formula  symmetry  system  theory  remark  result  measured
rhombohedral La3Zr3Pd8  R3  -  HSE06  -  E_form -0.84 eV per atom  -
Sc4Sb3Se  Cmmm  -  r²SCAN  -  maximum distance from Se to its first-shell neighbors 2.864 Å  -
hexagonal Y2Co6Al3B  P-6m2  under uniaxial strain of -2% in the [0001] direction  HSE06  doubtful  net magnetic moment μ 0.70 μB/atom  -
monoclinic C9H9ClO3  P21  at p = 1 GPa  r2SCAN+D3(BJ)  -  volume change -6.794 %  -
trigonal BaSr2RuSb2O6  P3m1  +3% (0001) biaxial strain, out-of-plane dimension fixed  r²SCAN  -  calculated bandgap energy 0.00 eV  -
orthorhombic PtZn7Ag  Fmm2  -  r2SCAN+rVV10  -  mean atomic volume 14.2 Å³ per atom  -
tetragonal Ba2TiPbO6  P4/mmm  -  optPBE-vdW  -  density of states within about 0.2 eV of the Fermi energy 0.236 states/eV per atom  -
trigonal RuCo6Ag3  P3m1  -  TM  -  net magnetic moment μ 0.95 μB/atom  -
La4AsTe7  P-4m2  -  r²SCAN  -  mean atomic volume 31.4 Å³ per atom  -
monoclinic SnSe2 (tin(IV) selenide)  P21/c  -  r2SCAN+D3(BJ)  -  mean atomic volume 31.9 Å³ per atom  SnSe2 (P-3m1): volume = 25.64 Å³/atom (diffraction)
Al3GaP4S12Se4  P1  -0.5% biaxial strain in the (001) plane  PET-MAD-S 1.6 (machine-learned potential)  -  mean atomic volume 23.8 Å³ per atom  -
orthorhombic ScWRu  Imma  -  MACE-MPA-0 (machine-learned potential)  -  E_form -0.21 eV per atom  -
trigonal CaSn2Te3  P-3m1  (0001) plane strained biaxially by +1%  PBEsol  -  mean atomic volume 31.7 Å³ per atom  -
orthorhombic MgPb2SSe2  Cmc21  -  HSE06  -  calculated direct band gap 1.641 eV  -
monoclinic C6H7N3OS  P21/c  at p = 3 GPa  HSE06+D3  -  calculated direct band gap 3.189 eV  -
VMoF6  R-3  -  PET-OMat-S (machine-learned potential)  -  bulk modulus B 14 GPa  -
triclinic C14H14N4O6  P-1  -  HSE06+D3  -  calculated bandgap energy 3.57 eV  -
orthorhombic TaNb2MoS8  Pmm2  under uniaxial strain of +0.5% in the [100] direction  r2SCAN+D3(BJ)  -  a 3.309 Å; b lattice parameter 12.19 Å; c-axis length 5.701 Å; density 5.193 g/cm^3; average nearest-neighbor distance 2.444 Å; shortest bond length from S to its first coordination sphere 2.424 Å  -
trigonal Sn6N6TeS2  P-31m  -  PBEsol  -  calculated bandgap energy 0.00 eV  -
orthorhombic Sr4Zn3Ga  Pmm2  -  LDA  doubtful: it relaxed to a cell whose proportions differ from the given one's by over 8%  mean atomic volume 28.3 Å³ per atom  -
Ba3In2O5Se  P4/mmm  -  PBEsol  -  me* 0.16 m₀  -
NaAuC2  P4/mmm  +1% biaxial strain in the (001) plane  HSE06  -  calculated direct band gap 2.243 eV; strain-induced change in total energy 0.562 meV per atom; mean in-plane stress σ∥ (positive = tensile) 0.470 GPa  -
monoclinic Ga8N4P2SbAs  Cm  -  HSE06  -  calculated bandgap energy 0.00 eV  -
CrBi4Te7  C2/m  -1.6% biaxial strain in the (010) plane  CHGNet 0.3.0 (machine-learned potential)  -  mean atomic volume 32.5 Å³ per atom  -
hexagonal ordered EuZnGe0.5Sn0.5  P-6m2  -  PBEsol  -  Debye temperature ΘD from the average sound velocity 256.4 K  -
monoclinic C8H5NiS5  P21  at p = 1.5 GPa  rVV10  without LO-TO splitting  highest Γ-point phonon frequency 3183 1/cm  -
In3GaTeSe3  R3m  -1.6% uniaxial strain along [11-20]  rev-vdW-DF2  -  strain-induced change in total energy 1.338 meV per atom; axial stress under uniaxial loading (tensile positive) -0.857 GPa  -
Pd3FePt4  P4/mmm  -  LDA  -  mean atomic volume 14.1 Å³ per atom  -
monoclinic Ba2LaIrO6  C2/m  (001) plane strained biaxially by +1%  CHGNet 0.3.0 (machine-learned potential)  -  strain-induced change in total energy 0.356 meV per atom; mean in-plane stress σ∥ (positive = tensile) 0.596 GPa  -
orthorhombic Ga2BPAs2  Imm2  (001) plane strained biaxially by +3%  SOGGA11-X  -  calculated direct band gap 3.104 eV  -
tetragonal CaCo2Sn7  I4/mmm  -  r2SCAN+rVV10  -  density of states within about 0.2 eV of the Fermi energy 0.378 states/eV per atom  -
rhombohedral ZnV2O4  R3m  FM  HSE06  -  maximum atom-resolved spin moment 1.894 μB  ZnV2O4 (Fd-3m): ordered moment = 0.8 μB (for V)